First-principles data

- Tl3SbCl6 (Fm-3m, No. 225): PBE lattice parameter along the a axis 11.32 Å, crystal density 4.342 g/cm³, ⟨d_NN⟩ 2.960 Å, shortest Tl–neighbor distance in the first coordination shell 3.003 Å, maximum first-shell Tl–neighbour separation r_max 4.005 Å
- Hf2AlNaO6 (P4/mmm, No. 123): LDA (remark: doubtful: it includes the strain energy of another functional's geometry) ΔE_f -2.78 eV atom⁻¹
- ordered CdS0.25Se0.5Te0.25 (Cm, No. 8), -3% uniaxial strain along [010]: PBE computed energy gap 0.26 eV
- Ga9Co3Mg2 (Cmcm, No. 63): PBE maximum local spin moment 0.000 μ_B
- SnNi2Ru (Fm-3m, No. 225): PBEsol cell volume per atom 13.3 Å³ per atom
- BiCl3, sheet, -1.2% biaxial strain in its plane: PBE E_vac − E_CBM 3.90 eV
- MgSiN2 (R3m, No. 160), -3% biaxial strain in the (0001) plane: HSE06@PBE computed minimum vertical band gap 3.132 eV [experiment: MgSiN2 (Pna21): smallest direct gap = 6.35 eV (film, optical transmittance)]
- Co2NiLa4O10 (I4/mmm, No. 139): PBE+U magnetic moment 0.12 μ_B/atom
- moissanite-6H (SiC), +2.4% biaxial strain in the (11-20) plane: r²SCAN+D4 hole effective mass (harmonic mean over directions) 0.608 m_0 [experiment: unstrained SiC (6H, P63mc): hole mass = 1 m_e (single overall value)]
- In7P4As3 (Cm), +1.2% biaxial strain in the (001) plane: PBEsol+D3(BJ) E(ε) − E(0) 2.947 meV/atom, direction-averaged in-plane stress σ_ip (positive for tension) 1.484 GPa
- CuIr (P63/mmc, No. 194): PBE density of states N(E) averaged over approximately E_F ± 0.2 eV 1.217 states/eV per atom, average band velocity magnitude at E_F 3.036 10⁵ m/s
- TiF (P63mc, No. 186), at 10 GPa: PBE computed energy gap 0.00 eV